Simulation summary

At the derived from the RPA on the volume (on r²SCAN's orbitals) level, orthorhombic MgCN2 in #62 shows a RPA mass density of 2.54 g cm⁻³.
According to r²SCAN+rVV10, monoclinic GeV2S5 in #12 has an average volume per atom of 22.5 A^3/atom.
According to DFT (r2SCAN), monoclinic MnV3C2 in #7 has a total magnetic moment per atom of 0.31 μ_B/atom.
At the DFT (r2SCAN) level, Zr9C in Cmmm shows a theoretical electronic band gap of 0.00 eV.
According to r²SCAN+rVV10, Mg3AgSb3 in P3m1 has a density ρ of 5.17 g cm⁻³, an energy above the convex hull of competing phases of 32 meV/atom and a D(EF) of 0.10 per eV per atom.
According to r²SCAN+U, orthorhombic Ti3SrO4 in #63 has an E_form of -2.71 eV/atom.
According to DFT (r2SCAN), BaSrCa2Si2 in Pmc21 has a density ρ of 3.15 g cm⁻³ and an E_coh per atom of 3.42 eV/atom.
At the DFT (r2SCAN) level, L10 PdMn in #123 shows a total magnetic moment per atom of 0.00 μ_B/atom.
At the an optimally tuned hybrid (PBE-based) level, triclinic KCN in #1 shows a theoretical difference between the minimum direct gap and the fundamental gap with the optimally tuned hybrid functional of 0.01 eV, a short-range HFX fraction αSR (tuned) of 40.2 % and a quadratic spread of the Wannier function used to tune the functional of 4.45 Å².
At the DFT (r2SCAN) level, rhombohedral Mo2SrO5 in #166 shows a density ρ of 6.23 g cm⁻³, an energy above the convex hull of competing phases of 55 meV/atom, an E_coh per atom of 5.86 eV/atom and a D(EF) of 0.15 per eV per atom.
According to r²SCAN+rVV10, the (101) surface of Y2Rh2IrAuHg2 in Pmmm has a surface formation energy of 1.72 J/m^2.
At the DFT (r2SCAN) level, monoclinic AlCaO2 in #7 shows a total magnetic moment per atom of 0.00 μ_B/atom.
At the r²SCAN+U level, orthorhombic Sc3FeO6 in #54 shows a density ρ of 4.13 g cm⁻³ and an energy above the convex hull of competing phases of 23 meV/atom.
According to DFT (r2SCAN), the monoclinic Ti2Cu3LiO6 (110) surface in #12 has a surface formation energy of 0.79 J/m^2.
At the DFT (r2SCAN) level, α-PbO2-type GeO2 in #60 shows an average volume per atom of 9.1 A^3/atom. As measured, GeO2 (P42/mnm) has a volume of 9.26 Å³/atom (diffraction).
At the DFT (r2SCAN) level, hexagonal WIn2N2 in #187 shows a total magnetic moment per atom of 0.00 μ_B/atom.
According to r²SCAN+rVV10, the tetragonal Bi2Cd2Na4O (103) surface in #139 has a surface formation energy of 0.52 J/m^2.
At the vdW-DF-cx level, CdI2-type SiS2 shows an average volume per atom of 18.1 A^3/atom. Measurements on SiS2 (I-42d) find a volume of 21.34 Å³/atom (diffraction).
At the r²SCAN+rVV10 level, SnGeSiS6 in P1 shows a density ρ of 3.30 g cm⁻³, an energy above the convex hull of competing phases of 6 meV/atom and an E_coh per atom of 3.98 eV/atom.
At the r²SCAN+DMFT at 600 K with a fixed double counting level, tetragonal Pd5VSe in #123 (double counting: fixed, bands: r2scan, kelvin: 600) shows a magnetic-ion contribution to the states at the poorer edge of the DMFT gap (0 if there is no gap or a wide band sets it) of 0.00 %.
At the r²SCAN+U level, rhombohedral MoCrF6 in #148 shows a density ρ of 4.23 g cm⁻³ and an energy above the convex hull of competing phases of -6 meV/atom.
According to r²SCAN+rVV10, the tetragonal BiCa2LiO (112) surface in #123 has a surface formation energy of 0.92 J/m^2.
At the DFT (r2SCAN) level, the hexagonal Fe6WV (20-21) surface in #187 shows a surface formation energy of 2.43 J/m^2.
At the hybrid DFT (HSE06) level, monoclinic VScO4 in #4 shows a theoretical electronic band gap of 3.16 eV. Experimentally, VScO4 (I41/amd) has an optical gap of 3.49 eV (77 K, lowest band of the luminescence excitation spectrum).
At the r²SCAN+rVV10 level, monoclinic WTaAuTe5 in #6 shows an E_form of -0.16 eV/atom.
At the hybrid DFT (HSE06) level, cubic Mo4AlLiO8 in #216 shows an average volume per atom of 10.4 A^3/atom.
At the DFT (r2SCAN) level, tetragonal Co2BaO4 in #88 shows a maximum local magnetic moment of 1.67 Bohr magnetons, a saturation magnetization of 0.00 T and an energy by which FM order is favored over the best competing order of -23 meV per magnetic atom.
According to r²SCAN+rVV10, the (101) surface of HgGa2SnAs4 in I-4 has a surface formation energy of 0.76 J/m^2.
According to r²SCAN+U, monoclinic NiZn3O4 in #8 has a rigidity modulus of 38 GPa and a Young's modulus of 104 GPa.
According to DFT (r2SCAN), Zr2Nb2Al3 in P6/mmm has a theoretical electronic band gap of 0.00 eV.
According to r²SCAN+DMFT at 600 K with a fixed double counting, rhombohedral RuCo3Sc2 in #166 (double counting: fixed, bands: r2scan, kelvin: 600) has a magnetic-ion contribution to the states at the poorer edge of the DMFT gap (0 if there is no gap or a wide band sets it) of 0.00 %.
At the DFT (r2SCAN) level, cubic CuNi2Co in #225 shows a density ρ of 9.08 g cm⁻³, an energy above the convex hull of competing phases of 99 meV/atom, an E_coh per atom of 4.39 eV/atom and a D(EF) of 0.98 per eV per atom.